Simulation summary

| crystal | space group | case | theory | remark | calculated band gap [eV] | observed |
|---|---|---|---|---|---|---|
| GeSi3O8 | P312 | P312 order with 50% unlike pairs | DFT-PBE | - | 4.59 | - |
| AlCr₂CuTe₆ | R3 | - | DFT-PBE | - | 0.00 | - |
| MnS | P6₃/mmc | external pressure of 3 GPa | DFT (LDA) | - | 0.00 | - |
| orthorhombic NiGe | Pnma | +1% biaxial strain in the (001) plane | WC | - | 0.00 | - |
| AsNbPTa | Pmm2 | ε_[010] = -0.8%, uniaxial | DFT-PBEsol | - | 0.00 | - |
| GaLuO₃ | P6₃/mmc | [0001]–[112̄0] shear strain: +2.25% | HSE06@PBE | - | 4.01 | - |
| MoNiSi₄ | R3̄m | external pressure of 2.5 GPa | DFT-PBEsol | - | 0.00 | - |
| B₃C₃MoNb₅ | P3m1 | external pressure of 2.5 GPa | PW91 | - | 0.00 | - |
| Au₈S | F4̄3m | - | DFT-PBEsol | - | 0.00 | - |
| C₃ScZr₂ | I4/mmm | (110) biaxial strain, ε = +1.5% | BLYP | - | 0.00 | - |
| CdSnO2 | P4mm | on the lattice of MgSnO2 | DFT (LDA) | - | 0.43 | - |
| O₄SiZr | P6̄m2 | - | DFT-HSE06 | - | 6.35 | O4SiZr (amorphous): band gap = 6.0 eV |
| AlAsBBi | P3m1 | - | DFT-r2SCAN | - | 0.00 | - |
| ZnGeN2 | R3m | on the lattice of ZnSiN2 | SCAN | doubtful: so small a gap may close between the k-points | 0.02 | unstrained ZnGeN2 (Pna21): band gap = 3.2 eV (powder, diffuse reflectance at room temperature) |
| NbSi₂Ti | P6̄m2 | - | WC | - | 0.00 | - |
| Cu2ZnSiTe4 | I-4 | - | PBE+D3 | - | 0.44 | Cu2ZnSiTe4 (stannite, I-42m): band gap = 1.47 eV (300 K, direct) |
| zinc blende AsGa | - | - | LAK | - | 1.01 | band gap = 1.43 eV (sphalerite, at Γ) |
| Al₄CoCu | I422 | - | DFT (LDA) | - | 0.00 | - |
| CoIr | R3̄m | - | LDA (VWN) | - | 0.00 | - |
| wurtzite AlN | - | (0001) biaxial strain, ε = -0.8% | GW (G₀W₀@LDA) | - | 6.23 | unstrained AlN (hexagonal, P63mc): band gap = 6.0 eV |
| In₄N₈Sc₃Y | P3m1 | - | DFT-HSE06 | - | 1.93 | - |
| monoclinic NiO₄W | - | NM calculation | BLYP | - | 0.00 | NiO4W (monoclinic wolframite, P2/c): band gap = 3.0 eV (powder, 300 K, optical absorption) |
| Mo₅N₈Ti₃ | Pmm2 | ε_[001] = +3%, uniaxial | r2SCAN+rVV10 | - | 0.00 | - |
| MoS₆Se₂W₃ | Imm2 | (010) biaxial strain, ε = +1% | MS2 | - | 0.71 | - |